First-principles data

crystal & space group & case & theory & result & expt. \\
\hline
ε-TaN & P-62m, hexagonal & - & MS2 & average DOS within approximately ±0.2 eV of the Fermi level 0.091 states/eV per atom & - \\
CsCl-type LuMg & - & - & GGA-PBEsol & volume per atom 24.9 Å^3/atom & volume 25.33 Å³/atom (diffraction) \\
rutile MgF2 & - & - & GGA-PBE & volume per atom 11.4 Å^3/atom & volume 10.88 Å³/atom (diffraction) \\
c-BN & - & uniaxial strain ε = -1.2% along [110] & GGA-PBEsol & volume per atom 5.8 Å^3/atom & unstrained BN (F-43m): volume 5.91 Å³/atom (diffraction) \\